With RPBE, we obtain for Ca2LiGe in F-43m a density of states within about 0.2 eV of the Fermi energy of 0.642 states/eV per atom.
Calculations on InGaPSb in Pmn21 (on the lattice of InGaAsSb) with PBE+D3 (remark: doubtful) yield a density of states within about 0.2 eV of the Fermi energy of 0.030 states/eV per atom.
Calculations on theta-TaN in P-6m2 with GGA-PBE yield a density of states within about 0.2 eV of the Fermi energy of 0.034 states/eV per atom.
With GGA-PBE, we obtain for PtNiGeSi in Pm (-1.5% biaxial strain in the (010) plane) a density of states within about 0.2 eV of the Fermi energy of 0.350 states/eV per atom, an energy relative to the unstrained structure of 3.739 meV/atom and an average in-plane normal stress (+ tensile, − compressive) of -2.802 GPa.
With GGA-PBE, we obtain for NiAs-type aluminium arsenide in P63/mmc a density of states within about 0.2 eV of the Fermi energy of 0.206 states/eV per atom and a mean Fermi velocity ⟨vF⟩ of 6.456 10⁵ m/s.
Calculations on FeCo2Pd in P-6m2 with GGA-PBEsol (remark: doubtful) yield a density of states within about 0.2 eV of the Fermi energy of 1.149 states/eV per atom.
With vdW-DF-cx, we obtain for fcc indium metal a density of states within about 0.2 eV of the Fermi energy of 0.470 states/eV per atom, a single-crystal elastic constant C11 of 42.39 GPa, a single-crystal elastic constant C12 of 42.36 GPa and a single-crystal elastic constant C44 of 11.12 GPa.
With rSCAN, we obtain for cadmium(II) telluride in Fm-3m (on the lattice of MnTe) a density of states within about 0.2 eV of the Fermi energy of 0.338 states/eV per atom and a mean Fermi velocity ⟨vF⟩ of 5.652 10⁵ m/s.
Calculations on ordered NiGe0.5Si0.5 in Pmc21 with GGA-PBEsol yield a density of states within about 0.2 eV of the Fermi energy of 0.278 states/eV per atom.
With WC, we obtain for CoNi3B2 in Fmm2 (+2% uniaxial strain along [001], other dimensions held) a density of states within about 0.2 eV of the Fermi energy of 0.742 states/eV per atom, a spin polarisation of the electronic states near the Fermi level of -16.23 % and a maximum site-projected spin moment of 0.617 μB.
With LDA (VWN), we obtain for ZrCuPb in P63/mmc (on the lattice of GdCuPb) (remark: doubtful) a density of states within about 0.2 eV of the Fermi energy of 0.673 states/eV per atom.
With GGA-PBE, we obtain for YbReMnSb2 in P3m1 (at 4 GPa) (remark: 4f moments left out) a density of states within about 0.2 eV of the Fermi energy of 0.418 states/eV per atom, a spin polarisation of the electronic states near the Fermi level of 48.00 % and a maximum site-projected spin moment of 2.394 μB.
Calculations on tetragonal chromium monoboride in I41/amd (+2.25% shear strain between [110] and [001]) with SCAN yield a density of states within about 0.2 eV of the Fermi energy of 0.496 states/eV per atom.
With MS2, we obtain for ordered Ba0.5Sr0.5Bi3 in P4/mmm (remark: doubtful) a density of states within about 0.2 eV of the Fermi energy of 0.543 states/eV per atom.
Calculations on Si5CGe4 in R3m (+3% biaxial strain in the (0001) plane) with GGA-PBEsol yield a density of states within about 0.2 eV of the Fermi energy of 0.080 states/eV per atom, an energy relative to the unstrained structure of 19.52 meV/atom and an average in-plane normal stress (+ tensile, − compressive) of 5.296 GPa.
Calculations on Si7C in P-43m (-4.5% biaxial strain in the (001) plane, other dimensions held) with LDA yield a density of states within about 0.2 eV of the Fermi energy of 0.113 states/eV per atom, an energy relative to the unstrained structure of 62.33 meV/atom and an average in-plane normal stress (+ tensile, − compressive) of -14.21 GPa.
With r²SCAN, we obtain for TaVN2 in Amm2 a density of states within about 0.2 eV of the Fermi energy of 0.076 states/eV per atom.
With LDA, we obtain for Hf4Ta3 in Imm2 a density of states within about 0.2 eV of the Fermi energy of 1.292 states/eV per atom.
With GGA-PBE, we obtain for Si4C3Ge in P3m1 (at 3 GPa) a density of states within about 0.2 eV of the Fermi energy of 0.232 states/eV per atom.
With TPSS, we obtain for Sr2TiNbO6 in P4/mmm a density of states within about 0.2 eV of the Fermi energy of 0.189 states/eV per atom.
As measured, unstrained LaCrGe3 (hexagonal BaNiO3-type, P63/mmc) has an ordered moment of 1.25 μB (for Cr). With GGA-PBE, we obtain for LaCrGe3 in P63/mmc (+3% uniaxial strain along [11-20], other dimensions held) a density of states within about 0.2 eV of the Fermi energy of 0.414 states/eV per atom, a spin polarisation of the electronic states near the Fermi level of -29.65 %, a maximum site-projected spin moment of 1.630 μB, an energy relative to the unstrained structure of 9.432 meV/atom and a stress along the uniaxial loading direction (positive for tension) of 5.246 GPa.
Calculations on cupric selenide in P42/mmc with GGA-PBEsol yield a density of states within about 0.2 eV of the Fermi energy of 0.340 states/eV per atom, a mean Fermi velocity ⟨vF⟩ of 7.588 10⁵ m/s, a single-crystal elastic constant C11 of 106.0 GPa, a single-crystal elastic constant C12 of 28.66 GPa, a single-crystal elastic constant C13 of 65.86 GPa and a single-crystal elastic constant C33 of 171.9 GPa.
With r²SCAN, we obtain for Cu4In3Sn in Pmm2 (+2% uniaxial strain along [100]) a density of states within about 0.2 eV of the Fermi energy of 0.330 states/eV per atom.
Calculations on BAlNSb in Pmm2 with revPBE yield a density of states within about 0.2 eV of the Fermi energy of 0.279 states/eV per atom.
Experimentally, FeCl2 (hexagonal, R-3m) has an ordered moment of 4.4 μB (for Fe, neutron diffraction). Calculations on 1T-FeCl2 in P-3m1 (started as octahedral (1T)) with GGA-PBE yield a density of states within about 0.2 eV of the Fermi energy of 0.854 states/eV per atom, a mean Fermi velocity ⟨vF⟩ of 1.374 10⁵ m/s, a spin polarisation of the electronic states near the Fermi level of -100 % and a maximum site-projected spin moment of 3.409 μB.
Calculations on RuCuGa4 in Pmmm (+1.5% biaxial strain in the (001) plane) with revPBE yield a density of states within about 0.2 eV of the Fermi energy of 0.361 states/eV per atom.
Calculations on Y2Re2AlSb in Amm2 (on the lattice of Y2Mn2AlSb) with RPBE yield a density of states within about 0.2 eV of the Fermi energy of 0.601 states/eV per atom.
With GGA-PBE, we obtain for Ni3Cu3Sn2 in Amm2 (+2.4% biaxial strain in the (100) plane, other dimensions held) a density of states within about 0.2 eV of the Fermi energy of 0.590 states/eV per atom, an energy relative to the unstrained structure of 12.80 meV/atom and an average in-plane normal stress (+ tensile, − compressive) of 5.986 GPa.
Calculations on PdSi2 in I4/mcm with WC yield a density of states within about 0.2 eV of the Fermi energy of 0.365 states/eV per atom.
Calculations on zinc-blende gallium bismide (+1% uniaxial strain along [110]) with PBEsol+SOC yield a density of states within about 0.2 eV of the Fermi energy of 0.124 states/eV per atom, an energy relative to the unstrained structure of 0.488 meV/atom and a stress along the uniaxial loading direction (positive for tension) of 0.503 GPa.
Calculations on ordered Si0.5Sn0.5 in Cm with GGA-PBEsol (remark: doubtful) yield a density of states within about 0.2 eV of the Fermi energy of 0.056 states/eV per atom.
Calculations on HfCoSi4 in Amm2 with GGA-PBEsol yield a density of states within about 0.2 eV of the Fermi energy of 0.511 states/eV per atom.